Computed values

fluorite-type SrF$_2$ by PBEsol → lattice constant a 5.768 Å, mass density 4.349 g/cm^3, nearest-neighbor distance averaged over all atoms 2.497 Å [lab value: a = 5.8 Å, density 4.24 g/cm³ (293 K)]
Sn5Ge11 (Pmm2), -1.5% biaxial strain in the (010) plane by PBEsol → lattice constant a 4.145 Å, b-axis lattice constant 17.03 Å, lattice constant c 5.864 Å, mass density 5.587 g/cm^3, nearest-neighbor distance averaged over all atoms 2.501 Å, shortest Sn nearest-neighbour distance 2.603 Å
LiBiHfZrO$_6$ (F$\bar{4}$3m, No. 216), under 9 GPa by r2SCAN → lattice constant a 8.051 Å, mass density 7.404 g/cm^3, nearest-neighbor distance averaged over all atoms 2.173 Å, mean Zr-site bond distance (CN = 6) 2.023 Å
AgLiTa$_2$O$_6$ (Cmmm, No. 65), under 4 GPa by PBE → lattice constant a 7.712 Å, b-axis lattice constant 7.757 Å, lattice constant c 3.955 Å, mass density 8.040 g/cm^3, nearest-neighbor distance averaged over all atoms 2.079 Å, shortest Ta nearest-neighbour distance 1.977 Å
ordered TaW$_{1.5}$Mo$_{0.5}$N$_3$ (Amm2, No. 38), uniaxially strained by +4.5% along [010] by PBE → lattice constant a 5.721 Å, b-axis lattice constant 3.031 Å, lattice constant c 14.95 Å, mass density 14.01 g/cm^3, nearest-neighbor distance averaged over all atoms 2.195 Å, shortest N nearest-neighbour distance 2.173 Å
ordered Sc$_{0.5}$In$_{0.25}$Al$_{0.25}$N (R$\bar{3}$m, No. 166) by PBEsol → lattice constant a 3.145 Å, lattice constant c 30.36 Å, mass density 5.512 g/cm^3, nearest-neighbor distance averaged over all atoms 2.190 Å, shortest Sc nearest-neighbour distance 2.207 Å, maximum first-shell bond length around scandium 2.230 Å
Cs$_2$SnAs$_2$ (Ibam, No. 72) by r2SCAN → lattice constant a 7.817 Å, b-axis lattice constant 14.86 Å, lattice constant c 6.994 Å, mass density 4.370 g/cm^3, nearest-neighbor distance averaged over all atoms 3.107 Å [lab value: a = 7.733, b = 14.657, c = 6.953 Å (diffraction, on the paper's own axes)]
Sn$_3$S$_2$Se$_4$ (C2/m, No. 12) by PBE+D3(BJ) → lattice constant a 6.550 Å, b-axis lattice constant 11.34 Å, lattice constant c 5.962 Å, mass density 5.518 g/cm^3, nearest-neighbor distance averaged over all atoms 2.649 Å, lattice angle β of the conventional cell 90.25 °
BaNi9Sb5 (P63/mmc) by PBE → lattice constant a 7.117 Å, lattice constant c 11.99 Å
PtNi$_3$Ge$_4$ (Pm, No. 6), +0.5% biaxial strain parallel to (100) by PBE → lattice constant a 5.439 Å, b-axis lattice constant 3.582 Å, lattice constant c 6.006 Å, mass density 9.389 g/cm^3, nearest-neighbor distance averaged over all atoms 2.396 Å, shortest Pt nearest-neighbour distance 2.459 Å
TiNbN$_2$ (P4/mmm, No. 123), uniaxially strained by -0.5% along [110] by PBE → lattice constant a 3.063 Å, lattice constant c 4.338 Å, mass density 6.887 g/cm^3, nearest-neighbor distance averaged over all atoms 2.160 Å, shortest Ti nearest-neighbour distance 2.160 Å, maximum first-shell bond length around titanium 2.172 Å
hawleyite (CdS) by PBEsol → lattice constant a 5.835 Å, mass density 4.832 g/cm^3, nearest-neighbor distance averaged over all atoms 2.526 Å, shortest S nearest-neighbour distance 2.526 Å, maximum first-shell bond length around sulfur 2.526 Å [lab value: a = 5.818 Å, density 4.87 g/cm³ (zincblende, 300 K)]
rocksalt CdTe (Fm$\bar{3}$m, No. 225) by PBEsol → lattice constant a 5.985 Å, mass density 7.436 g/cm^3, nearest-neighbor distance averaged over all atoms 2.993 Å, shortest Cd nearest-neighbour distance 2.993 Å, maximum first-shell bond length around cadmium 2.993 Å [lab value: CdTe (F-43m): density 5.85 g/cm³ (polycrystal, hot-pressed)]
CrOsO6 (P4/mbm), +0.5% biaxial strain in the (001) plane by r2SCAN → lattice constant a 5.116 Å, lattice constant c 7.333 Å, mass density 5.851 g/cm^3, nearest-neighbor distance averaged over all atoms 1.831 Å, shortest O nearest-neighbour distance 1.816 Å, maximum first-shell bond length around oxygen 1.870 Å
Hf$_2$ZrCN$_2$ (C2, No. 5), atomic ordering with Imm2 symmetry by PBE → lattice constant a 5.622 Å, b-axis lattice constant 9.765 Å, lattice constant c 5.621 Å, mass density 11.14 g/cm^3, nearest-neighbor distance averaged over all atoms 2.273 Å
PbVCSn (Pmm2) by PBE+D3(BJ) → lattice constant a 3.138 Å, b-axis lattice constant 3.276 Å, lattice constant c 8.302 Å, mass density 7.567 g/cm^3, nearest-neighbor distance averaged over all atoms 2.237 Å
Li$_4$AgInSn$_2$ (R$\bar{3}$m, No. 166), uniaxially strained by +0.75% along [11$\bar{2}$0] by PBE → lattice constant a 4.718 Å, lattice constant c 23.15 Å, mass density 5.417 g/cm^3, nearest-neighbor distance averaged over all atoms 2.830 Å, shortest Ag nearest-neighbour distance 2.833 Å, maximum first-shell bond length around silver 2.885 Å
Tb$_2$Pt$_3$Ni$_4$In$_{16}$ (Cmmm, No. 65) by PBE → lattice constant a 12.14 Å, b-axis lattice constant 20.09 Å, lattice constant c 4.395 Å
NbSnS4 (P2/m), at 1 GPa by PBE+D3(BJ) → lattice constant a 5.494 Å, b-axis lattice constant 3.490 Å, lattice constant c 6.420 Å, mass density 4.586 g/cm^3, nearest-neighbor distance averaged over all atoms 2.486 Å, mean Sn-site bond distance (CN = 6) 2.593 Å
WTiO$_4$ (Cmmm, No. 65), under 8 GPa by PBEsol → lattice constant a 6.564 Å, b-axis lattice constant 6.779 Å, lattice constant c 2.806 Å, mass density 7.864 g/cm^3, nearest-neighbor distance averaged over all atoms 1.946 Å
FeCo$_2$ (P$\bar{6}$m2, No. 187), -2.4% biaxial strain parallel to (0001) by PBEsol (remark: doubtful) → lattice constant a 2.384 Å, lattice constant c 11.85 Å, mass density 9.897 g/cm^3, nearest-neighbor distance averaged over all atoms 2.384 Å, shortest Co nearest-neighbour distance 2.384 Å, maximum first-shell bond length around cobalt 2.435 Å
hcp Hf by r2SCAN → lattice constant a 3.193 Å, lattice constant c 5.034 Å, mass density 13.34 g/cm^3, nearest-neighbor distance averaged over all atoms 3.120 Å, shortest Hf nearest-neighbour distance 3.120 Å, maximum first-shell bond length around hafnium 3.193 Å [lab value: a = 3.19 Å (hexagonal), density 13.3 g/cm³ (hcp (A3 type), 293 K, X-ray density)]
eta2-AlCu by LDA → lattice constant a 11.85 Å, b-axis lattice constant 4.023 Å, lattice constant c 6.780 Å, mass density 5.673 g/cm^3, nearest-neighbor distance averaged over all atoms 2.422 Å, lattice angle β of the conventional cell 124.9 ° [lab value: density 5.31 g/cm³ (η)]
Ge3Si3N8 (R3), +1% biaxial strain in the (0001) plane by PBE → lattice constant a 9.540 Å, lattice constant c 5.774 Å, mass density 4.534 g/cm^3, nearest-neighbor distance averaged over all atoms 1.784 Å, shortest N nearest-neighbour distance 1.748 Å, maximum first-shell bond length around nitrogen 1.883 Å
AlBNP (P$\bar{6}$m2, No. 187) by PBE+D3(BJ) → lattice constant a 3.163 Å, lattice constant c 6.493 Å, mass density 2.443 g/cm^3, nearest-neighbor distance averaged over all atoms 1.826 Å
As, 2D form, +3% in-plane uniaxial strain perpendicular to the shortest lattice vector by PBEsol → lattice constant a 3.685 Å, b-axis lattice constant 4.496 Å, nearest-neighbor distance averaged over all atoms 2.458 Å, thickness t measured between outermost atomic centres 2.393 Å, shortest As nearest-neighbour distance 2.458 Å, maximum first-shell bond length around arsenic 2.498 Å
NbTi$_3$O$_8$ (C2/m, No. 12), uniaxially strained by +1.2% along [100] by PBE → lattice constant a 9.526 Å, b-axis lattice constant 5.972 Å, lattice constant c 4.673 Å, mass density 4.554 g/cm^3, nearest-neighbor distance averaged over all atoms 1.983 Å, shortest Nb nearest-neighbour distance 2.001 Å
ordered SrHf$_{0.5}$Zr$_{0.5}$O$_3$ (P2$_1$/c, No. 14) by r2SCAN → lattice constant a 8.188 Å, b-axis lattice constant 5.780 Å, lattice constant c 5.809 Å, mass density 6.534 g/cm^3, nearest-neighbor distance averaged over all atoms 2.173 Å, lattice angle β of the conventional cell 90.04 °
TiS$_2$, 2D form by PBE → lattice constant a 3.410 Å, nearest-neighbor distance averaged over all atoms 2.429 Å, thickness t measured between outermost atomic centres 2.844 Å
Rb$_2$FBr (P4/mbm, No. 127), under 8 GPa by PBE → lattice constant a 7.236 Å, lattice constant c 3.672 Å, mass density 4.661 g/cm^3, nearest-neighbor distance averaged over all atoms 2.792 Å, shortest F nearest-neighbour distance 2.651 Å, maximum first-shell bond length around fluorine 2.651 Å
Sr$_2$NbTiO$_6$ (P4/mmm, No. 123), uniaxially strained by +2% along [001] by PBE → lattice constant a 3.987 Å, lattice constant c 8.171 Å, mass density 5.267 g/cm^3, nearest-neighbor distance averaged over all atoms 2.155 Å, shortest Ti nearest-neighbour distance 1.994 Å, maximum first-shell bond length around titanium 2.037 Å
ordered Ge$_{0.5}$Sn$_{0.5}$S$_{0.5}$Se$_{0.5}$ (R3m, No. 160), under 8 GPa by PBEsol → lattice constant a 3.846 Å, lattice constant c 19.05 Å, mass density 6.173 g/cm^3, nearest-neighbor distance averaged over all atoms 2.674 Å, shortest Sn nearest-neighbour distance 2.739 Å, maximum first-shell bond length around tin 2.872 Å